r2SCAN+rVV10 run on NaAg₂BiCl₆ (C2/m, #12) finished: calculated band gap = 2.90 eV
HSE06 run on LiZn₄As₃ (Ibca, #73) finished: calculated band gap = 0.00 eV
HSE06 run on SrCd₄O₅ (I4/m, #87) finished: calculated band gap = 1.64 eV
r²SCAN run on YbZnSi (P6̄m2, #187) finished: calculated band gap = 0.00 eV
HSE06 run on K₃ScCl₆ (P2₁/c, #14) finished: calculated band gap = 5.55 eV
HSE06 run on Ba₂TiPoO₆ (R3̄, #148) finished: calculated band gap = 3.35 eV
HSE06 run on ZnAlSbSe (Pmn2₁, #31) finished: calculated band gap = 1.53 eV
HSE06 run on K₂UO₄ (I4/mmm, #139) finished: calculated band gap = 3.92 eV
r2SCAN+rVV10 run on PtI₂ (Pnma, #62) finished: calculated band gap = 0.84 eV
DD-r2SCANH with spin-orbit coupling run on RbBr₃ (P2/m, #10) finished: calculated band gap = 2.04 eV
HSE06 run on KClF (I4/mmm, #139) finished: calculated band gap = 4.54 eV
HSE06 run on AlICl₄ (C2/c, #15) finished: calculated band gap = 2.73 eV
DD-r2SCANH with spin-orbit coupling run on TlSn2Se2Cl (Pmn21) finished: calculated band gap = 1.03 eV
HSE06 run on Li₂AuSb (R3m, #160) finished: calculated band gap = 0.00 eV
HSE06 run on Rb₁₀CdBr₁₂F₄₈ (P422, #89) finished: calculated band gap = 4.62 eV
r2SCAN+rVV10 run on PbBi₂Se₄ (Pnma, #62) finished: calculated band gap = 0.98 eV; vs measured: PbBi2Se4 (R-3m): band gap 0.32 eV
HSE06 run on Na₂Ca(CO₃)₂ (R3̄, #148) finished: calculated band gap = 6.63 eV
HSE06 run on ZnSb₂ (C222₁, #20) finished: calculated band gap = 1.17 eV
r²SCAN run on β-MgAgSb finished: calculated band gap = 0.00 eV; vs measured: MgAgSb (I-4c2): band gap 0.16 eV (estimate from experiment)
HSE06 run on LiGa(CN)₄ (P4̄3m, #215) finished: calculated band gap = 7.88 eV
HSE06 run on PbSnF4 (P2/c) finished: calculated band gap = 4.29 eV; vs measured: PbSnF4 (fluorite, Fm-3m): band gap 3.5 eV (quenched to room temperature)
PBEsol run on LiMgIn₂ (I4/mmm, #139) finished: calculated band gap = 0.00 eV
an optimally tuned hybrid with spin-orbit coupling run on LuCl3 (P63/mmc) finished: calculated band gap = 6.74 eV
r2SCAN+rVV10 run on cubic Cs₂ZrI₆ finished: calculated band gap = 2.00 eV